First-principles data

Within DFT-HSE06, NbInC<sub>2</sub> (space group P6<sub>3</sub>mc) (same cell size and shape as InVC<sub>2</sub>) is found to have a computed direct gap E<sub>g</sub>,dir of 1.929 eV.

Experiment gives LiCoF4 (P21/c) an ordered moment of 3.62 μB (for Co, at 2 K, by neutron diffraction, on a powder). LiCoF4 (space group P21/c) (spins alternating (001) planes) was studied in HSEsol, where its computed direct gap E<sub>g</sub>,dir equals 4.101 eV and its maximum local spin moment equals 3.287 Bohr magnetons.

Zn2HfSnO6 (space group R3, no. 146) (-1.5% uniaxial strain parallel to [0001]) was studied in HSE06@PBE, where its computed direct gap E<sub>g</sub>,dir equals 4.326 eV.

SnHfSi<sub>2</sub>O<sub>8</sub> (space group I-4m2) was studied in DFT-HSE06, where its computed direct gap E<sub>g</sub>,dir equals 4.654 eV.

GeSi<sub>2</sub> (space group I-4m2) ((001)-plane biaxial strain: +1%, cell clamped out of plane) was studied in SCAN, where its computed direct gap E<sub>g</sub>,dir equals 0.764 eV.

Within HSE06@PBE, ordered ZnS<sub>0.5</sub>Se<sub>0.5</sub> (space group R3m) (+1.6% uniaxial deformation along [0001], cell otherwise fixed) is found to have a computed direct gap E<sub>g</sub>,dir of 2.458 eV.

Within HSEsol, TiSiC2 (space group P3m1) is found to have a computed direct gap E<sub>g</sub>,dir of 2.144 eV.

Within GW (G0W0 from PBE), PtOS (space group P3m1) is found to have a computed direct gap E<sub>g</sub>,dir of 1.712 eV.

Within DFT-HSE06, cobaltous carbonate (CoCO<sub>3</sub>) (space group R-3c) (uniaxial strain ε = +1.5% along [0001]) is found to have a computed direct gap E<sub>g</sub>,dir of 4.839 eV and a maximum local spin moment of 2.750 Bohr magnetons.

Measurements on Ba2YNbO6 (Fm-3m) find a band gap of 3.8 eV (powder, diffuse reflectance). cubic double perovskite barium yttrium niobate was studied in DFT-r2SCAN, where its computed direct gap E<sub>g</sub>,dir equals 3.530 eV.

W<sub>4</sub>S<sub>3</sub>Se<sub>4</sub>Te (space group Cm) was studied in GFN1-xTB (tight binding) (remark: doubtful: it relaxed to a cell whose proportions differ from the given one's by over 8%), where its computed direct gap E<sub>g</sub>,dir equals 1.471 eV.

Within GW (G0W0 from PBE), SnSiO4 (space group F-43m) is found to have a computed direct gap E<sub>g</sub>,dir of 6.157 eV.

Experiment gives MgGeN2 (Pna21) a band gap of 4.28 eV (film, optical transmittance). Within DFT-PBEsol, orthorhombic magnesium germanium nitride (uniaxial strain ε = -0.75% along [001]) is found to have a computed direct gap E<sub>g</sub>,dir of 2.748 eV.

Within RPBE, TiGe (space group F-43m) is found to have a computed direct gap E<sub>g</sub>,dir of 0.312 eV.

Within PBE+D3, Cu2AlGaS4 (space group I-4) (-1% biaxial strain in the (001) plane) is found to have a computed direct gap E<sub>g</sub>,dir of 1.167 eV.

ordered Sc<sub>0.25</sub>Al<sub>0.75</sub>N (space group Pm-3m) (external pressure of 8 GPa) was studied in GW (G0W0 from PBE), where its computed direct gap E<sub>g</sub>,dir equals 3.521 eV.

Experiment gives CoAl2O4 (Fd-3m) a band gap of 3.9 eV (powder, nanostructure, diffuse reflectance). cobalt(II) aluminate spinel ((001)-plane biaxial strain: +1.2%) was studied in DFT-PBEsol, where its computed direct gap E<sub>g</sub>,dir equals 0.881 eV.

ordered Ga<sub>0.2</sub>Al<sub>0.8</sub>P (space group R3m) ((0001)-plane biaxial strain: +3%) was studied in DFT-PBE, where its computed direct gap E<sub>g</sub>,dir equals 1.503 eV.

In the lab, In2Ge2O7 (C2/m) shows a band gap of 4.43 eV. thortveitite-type In2Ge2O7 (space group C2/m) was studied in mBJ, where its computed direct gap E<sub>g</sub>,dir equals 3.970 eV.

In the lab, Mg0.5Zn0.5O (alloy, P63mc) shows a band gap of 4.5 eV (film). ordered Mg<sub>0.5</sub>Zn<sub>0.5</sub>O (space group P-4m2) ((110)-plane biaxial strain: -0.8%) was studied in HSE06@PBE, where its computed direct gap E<sub>g</sub>,dir equals 3.596 eV.

Within rSCAN, GeSi<sub>2</sub>O<sub>6</sub> (space group C222) is found to have a computed direct gap E<sub>g</sub>,dir of 5.341 eV.

A sheet of Sc2Ge2S5 was studied in HSEsol, where its computed direct gap E<sub>g</sub>,dir equals 1.456 eV.

HgPbSe<sub>2</sub> (space group P-4m2) was studied in PBE0, where its computed direct gap E<sub>g</sub>,dir equals 1.980 eV.

Sr<sub>3</sub>Ge<sub>2</sub>As<sub>4</sub> (space group P2<sub>1</sub>/c) ((001)-plane biaxial strain: -1%) was studied in DFT-PBEsol, where its computed direct gap E<sub>g</sub>,dir equals 0.730 eV.